Computed values

At the rev-vdW-DF2 level, a neutral vacant chlorine site in TcF<sub>2</sub>Cl<sub>2</sub> [Cmmm, #65] (30-atom supercell, elemental reference states) (remark: doubtful: it includes the strain energy of another functional's geometry) shows a ΔE<sub>f</sub> of 3.01 eV.

At the PBEsol level, Sc<sub>5</sub>ZrRh<sub>6</sub> intermetallic [Cmmm, #65] shows a Debye characteristic temperature from elastic data of 346.0 K.

At the MACE-MPA-0 (machine-learned potential) level, neutral cadmium on the tin site (site 2 of 3) in CdSn<sub>3</sub>O<sub>4</sub> (cadmium tin oxide) [P2<sub>1</sub>/m, #11] (32-atom supercell, elemental reference states) (remark: doubtful: it includes the strain energy of another functional's geometry) shows a ΔE<sub>f</sub> of 1.47 eV.

According to r2SCAN+rVV10, a neutral vacant hafnium site (site 1 of 2) in Hf<sub>3</sub>Ta<sub>2</sub>NbC<sub>6</sub> (hafnium tantalum niobium carbide) [P-1, #2] (24-atom supercell, elemental reference states) has a ΔE<sub>f</sub> of 6.87 eV.

At the HSE06 level, a (010) slab of Co<sub>2</sub>Ge<sub>3</sub> (cobalt germanide) (thickness ≈ 10 Å, Al substituted for the outermost Ge) shows a computed band gap E<sub>g</sub> of 0.00 eV.

According to HSE06, a phosphorus-on-sulfur substitution in Na<sub>2</sub>FrAsS<sub>4</sub> [I-42m, #121] (sublattice concentration 1/16) has a computed maximum bandgap in the neighbourhood of the Fermi energy of 1.571 eV, a computed ε(lowest unoccupied) − ε(highest occupied) of 1.571 eV, a total spin magnetic moment of the cell of 1 Bohr magnetons and a maximum site-projected spin moment of 0.436 Bohr magnetons.

At the PBEsol level, the (001) surface of KFeCl<sub>4</sub> (potassium tetrachloroferrate(III)) [P2<sub>1</sub>/c, #14] (14.6 Å slab) shows an electron affinity of 5.84 eV.

At the r2SCAN+rVV10 level, ScBiFe<sub>2</sub>O<sub>6</sub> (scandium bismuth iron oxide) [R3, #146] (remark: doubtful: it includes the strain energy of another functional's geometry) shows a formation energy of -2.08 eV/atom.

According to r2SCAN, a neutral Se vacancy (site 2 of 2) in Cr4SnSe8 [R-3m] (26-atom cell) has a total spin magnetic moment of the cell of 22.3 Bohr magnetons and a maximum site-projected spin moment of 3.230 Bohr magnetons.

According to r2SCAN, a phosphorus-on-zinc substitution in ilmenite zinc metastannate (25% P doping) has a computed maximum bandgap in the neighbourhood of the Fermi energy of 0.453 eV and a computed ε(lowest unoccupied) − ε(highest occupied) of 0.170 eV. In experiments on undoped ZnSnO3 (R-3), the band gap is 3.7 eV (powder, optical absorption).

At the r2SCAN level, OsBiSe [P21/c] shows a lattice constant a of 6.573 Å, a b lattice parameter of 6.452 Å, a c lattice constant of 6.585 Å, a crystal density of 12.37 g/cc, an average nearest-neighbor distance ⟨d<sub>NN</sub>⟩ of 2.545 Å and a β angle of the conventional unit cell of 113.2 degrees. Experiment gives it a density of 12.54 g/cm³ (arsenopyrite type, 298 K, X-ray density).

According to r2SCAN, a (110) slab of Nb<sub>2</sub>IrPd intermetallic (thickness ≈ 8 Å, Ti substituted for the outermost Nb) has a vacuum work function of 4.14 eV.

According to LAK, FeCd6 [Cmcm] has a near-Fermi-level density of states (DOS, window half-width ≈ 0.4 eV) of 0.415 states/eV per atom, a spin polarization ratio near the Fermi energy of -39.37 % and a maximum site-projected spin moment of 2.914 Bohr magnetons.

According to HSE06, V<sub>2</sub>HfTa<sub>2</sub>C<sub>5</sub> (vanadium hafnium tantalum carbide) [R3m, #160] has a near-Fermi-level density of states (DOS, window half-width ≈ 0.4 eV) of 0.237 states/eV per atom.

According to r2SCAN, a platinum-on-nickel substitution in RuCoNi intermetallic [I4mm, #107] (sublattice concentration 1/9) has a near-Fermi-level density of states (DOS, window half-width ≈ 0.4 eV) of 1.117 states/eV per atom, a spin polarization ratio near the Fermi energy of -17.02 %, a total spin magnetic moment of the cell of 29.38 Bohr magnetons and a maximum site-projected spin moment of 2.050 Bohr magnetons.

According to PBEsol, a (100) slab of BaAg<sub>3</sub>In intermetallic (thickness ≈ 8 Å, Au substituted for the outermost Ag) has an average nearest-neighbor distance ⟨d<sub>NN</sub>⟩ of 2.817 Å, a thickness d from the bottommost to the topmost atom of 5.643 Å and a substituent–host NN distance in the slab of 2.684 Å.

According to PBEsol, ErOs<sub>2</sub>Si<sub>2</sub> (erbium osmium silicide) [I4/mmm, #139] has a V/N of 16.4 Å³ per atom. Experimentally, it has a volume of 16.31 Å³/atom (diffraction).

According to r2SCAN, Rb<sub>2</sub>SrSn<sub>2</sub>Se<sub>4</sub> (rubidium strontium tin selenide) [C2/m, #12] has a lattice constant a of 18.08 Å, a b lattice parameter of 4.248 Å and a c lattice constant of 8.861 Å.

According to HSE06, Se substituting for I (site 1 of 2) in NaTl2BiI6 [R3] (1 in 18) has a lattice constant a of 8.366 Å, a c lattice constant of 21.77 Å, an average nearest-neighbor distance at the 4-coordinate dopant site of 3.032 Å and a relative variation of the volume per atom of -1.733 %.

At the vdW-DF2 level, a neutral Co-on-Ni antisite in LaCoNi [P-6m2] (24-atom cell, from the pure elements) (remark: doubtful: it includes the strain energy of another functional's geometry) shows a ΔE<sub>f</sub> of 0.31 eV.

According to r2SCAN-L, a neutral Ta-on-Nb antisite (6-fold site) in TaNbN2 [P321] (36-atom cell) has a near-Fermi-level density of states (DOS, window half-width ≈ 0.4 eV) of 0.122 states/eV per atom.

At the rev-vdW-DF2 level, an iridium-on-silver substitution in L12 AgPt<sub>3</sub> [Pm-3m, #221] (sublattice concentration 1/8) (remark: doubtful: it includes the strain energy of another functional's geometry) shows a ΔE<sub>sub</sub> of 0.10 eV.

According to r2SCAN+rVV10, the (010) surface of TaNi<sub>4</sub>Ga intermetallic [C2/m, #12] (11.7 Å slab) has a near-Fermi-level density of states (DOS, window half-width ≈ 0.2 eV) of 0.659 states/eV per atom.

At the PBEsol level, a (110) slab of SrFeN<sub>2</sub> (strontium iron nitride) (thickness ≈ 9 Å, indices referred to the ordered cell, As substituted for the outermost N) shows a near-Fermi-level density of states (DOS, window half-width ≈ 0.2 eV) of 0.554 states/eV per atom.